Q: What does DFT-r2SCAN give for Ba5PdTlPb (Fmmm)?
A: The atomic volume is 41 A^3/atom.

Q: What does r2SCAN+U give for CaMn4Si5O15 (P-1)?
A: The atomic volume is 12 A^3/atom.
Experiment gives CaMn4Si5O15 (P-1) a volume of 11.68 Å³/atom (diffraction).

Q: What does DFT-r2SCAN give for NbAu3 (Cmcm)?
A: The atomic volume is 17 A^3/atom.

Task: estimate the HSEsol result for RbSn2Br5 (I4/mcm).
Answer: atomic volume 32 A^3/atom

Q: What does r2SCAN+rVV10 give for K2OsO2(OH)4 (I4/m)?
A: The atomic volume is 11 A^3/atom.
In the lab, K2OsO2(OH)4 (I4/mmm) shows a volume of 11.30 Å³/atom (173 K, diffraction).

Task: estimate the DFT-r2SCAN result for PdAu2Bi3 (P63mc).
Answer: atomic volume 25 A^3/atom

Task: estimate the DFT-PBEsol result for Sc2Ti2As3 (I213).
Answer: atomic volume 17 A^3/atom

Q: What does DFT-PBE give for PbSeS6 (C2)?
A: The atomic volume is 31 A^3/atom.

Task: estimate the DFT-r2SCAN result for Li4SeO5 (C2/c).
Answer: atomic volume 10 A^3/atom

Q: What does DFT-r2SCAN give for KVBr3 (P21/c)?
A: The atomic volume is 30 A^3/atom.

Q: What does DFT-r2SCAN give for HfCo2Be (Fm-3m)?
A: The atomic volume is 12 A^3/atom.

Task: estimate the DFT-r2SCAN result for Ni2Si (C2/m).
Answer: atomic volume 11 A^3/atom
In experiments on Ni2Si (P63/mmc), the volume is 10.22 Å³/atom (diffraction).